Calculations on titanium orthosilicate in Cmmm with PBE yield an average electron effective mass of 0.84 m0.
With PBEsol, we obtain for the Nb_Ti defect in Si₂TaTi in Immm (1-in-8 replacement) a D(E) averaged from about 0.4 eV below to about 0.4 eV above EF of 0.497 states/eV per atom.
Calculations on In3Al3AsPSb4 in Cm with r2SCAN (remark: doubtful: it includes the strain energy of another functional's geometry) yield an enthalpy of mixing ΔH_mix from the Cm end members In₃Al₃As₂Sb₄ and In₃Al₃P₂Sb₄ of 0.213 meV per atom.
With PBE, we obtain for the (001) facet of Fe₂NiPt₃ in P2/m (film thickness 6.6 Å) an electron work function of 5.1 eV.
With PBEsol, we obtain for the In_Cd defect in rock-salt cadmium oxide (x_In = 6.25%) a D(E) averaged from about 0.4 eV below to about 0.4 eV above EF of 0.037 states/eV per atom.
Calculations on the (10-10) surface of TaNb2N3 in R32 (5.9 Å film) with PBE yield an electron work function of 4.1 eV.
Calculations on In substituting for Bi (site 2 of 3) in PtBi2 in P31m (1 in 18) with SevenNet-0 (machine-learned potential) yield a ΔE_sub of -0.2 eV.
With PBE, we obtain for the (001) surface of W2MoSi6 in Immm (19.4 Å film) a ⟨dNN⟩ of 2.591 Å, a film thickness t from the outermost nuclear positions of 17.67 Å and a minimum distance between any two atoms of 2.529 Å.
Calculations on an ultrathin sheet of Cl₆FeSc in R3 (1-layer-thick film) with rev-vdW-DF2 yield a conduction band minimum below the vacuum level of 6.9 eV.
With PBE0, we obtain for Cd₂Cl₆Mg in P3̄1m (remark: doubtful: it includes the strain energy of another functional's geometry) an enthalpy of mixing ΔH_mix from the P3̄m1 end members MgCl₂ and CdCl₂ of 5.775 meV per atom.
With PET-MAD-S 1.6 (machine-learned potential), we obtain for Hf2W3Ti3Si8 in Pmm2 (remark: doubtful: it relaxed to a cell whose proportions differ from the given one's by over 8%) a maximum zone-centre vibrational frequency of the computational cell of 416.9 cm⁻¹.
With PBEsol, we obtain for Ag5CdSn2 in Pmm2 a D(E) averaged from about 0.4 eV below to about 0.4 eV above EF of 0.269 states/eV per atom.
Calculations on the V_W (q = 0) defect in CMoSiW in P3m1 (36-atom cell, chemical potentials of the pure elements) with MACE-MPA-0 (machine-learned potential) (remark: doubtful: it relaxed to a cell whose proportions differ from the given one's by over 8%) yield an energy of formation of 2.7 eV.
With PET-OMat-S (machine-learned potential), we obtain for Hf₃Mo₂N₈W₃ in Pm a volume of 11 Å^3/atom.
With PBE, we obtain for a neutral N interstitial in TaTi3Si4 in Pmmm (32-atom cell, from the pure elements) an energy of formation of 0.5 eV.
Calculations on the (001) facet of titanium nitride (film thickness 4.2 Å) with LDA yield an E_surf of 1.8 J/m².
With LDA, we obtain for the (110) facet of cubic lanthanum dihydride (film thickness 5.9 Å) a calculated band gap of 0.0 eV. Experimentally, bulk LaH2 (Fm-3m) has a band gap of 0 eV (metallic, no gap).
With PBEsol, we obtain for the V_Zn (q = 0) defect (site 2 of 4) in ordered Mg₀.₂Zn₀.₈O in R3m (30 atoms/cell) an avg. 1NN radial relaxation around the defect (+ outward, − inward) of 0.216 Å and a maximum change in position of a host atom of 0.236 Å.
With PBEsol, we obtain for the (111) facet of L12-ordered Fe₃Pt (film thickness 6.5 Å) an electron work function of 4.8 eV.
With LDA, we obtain for ordered Hf₀.₅Zr₀.₅S₂ in C2/m a volume of 21 Å^3/atom.
Calculations on the V_Al (q = 0) defect in AlGeNa₃Se in Cc (24-atom cell, chemical potentials of the pure elements) with LDA (remark: doubtful: it includes the strain energy of another functional's geometry) yield an energy of formation of 1.0 eV.
Calculations on the (110) facet of NaPd₂Sc in P4/mmm (film thickness 9.1 Å) with PBE (remark: doubtful) yield a D(E) averaged from about 0.2 eV below to about 0.2 eV above EF of 0.419 states/eV per atom.
With LDA, we obtain for the (112̄0) facet of CaIn₂ in P6₃/mmc (film thickness 7.3 Å) an electron work function of 3.7 eV.
Calculations on the (010) facet of AlGaIn₂Sb₄ in Cm (film thickness 9.1 Å) with r2SCAN+D3(BJ) yield a conduction band minimum below the vacuum level of 3.9 eV.
With RPBE, we obtain for a (112̄0)-oriented film of AlGa₂P₂Sb (with a thickness of about 8 Å, orientation given in the ordered crystal's own axes) a calculated Eg (direct) of 1.276 eV.
With PBEsol, we obtain for cuprite-type silver oxide a lattice parameter a of 4.707 Å, a theoretical density of 7.382 g/cm^3, a ⟨dNN⟩ of 2.038 Å and a mean interatomic distance between oxygen and its 4 nearest neighbouring atoms of 2.038 Å. Experimentally, it has a = 4.74 Å (C3 (cuprite type), diffraction) and a density of 7.22 g/cm³ (cubic, 298 K).
Calculations on the (112̄0) facet of As₂Ga₃Sb in P3m1 (film thickness 6.2 Å) with PBEsol yield an E_surf of 0.6 J/m².
With r2SCAN+D3(BJ), we obtain for GaInO₃ in R3̄ a calculated Eg (direct) of 2.663 eV. In the lab, GaInO3 (β-Ga2O3 type, C2/m) shows a band gap of 3.3 eV (approximate).
With PBEsol, we obtain for InLa₂O₆Sc in P2₁/c a mean interatomic distance between indium and its 6 nearest neighbouring atoms of 2.172 Å and a mean interatomic distance between scandium and its 6 nearest neighbouring atoms of 2.098 Å.
Calculations on the V_Cr (q = 0) defect in thiospinel iron chromium sulfide (28 atoms/cell) with HSE03 yield a total spin magnetic moment of the cell of 2 μB and a largest local magnetic moment (spin contribution) of 3.678 μB.
Calculations on the (11-20) surface of TaSi3C2Ge2 in P3m1 (6.7 Å film) with r2SCAN yield a calculated band gap of 0.0 eV.
Calculations on Al₂CdIn₂O₈Zn in Imm2 with r2SCAN yield an average electron effective mass of 0.27 m0.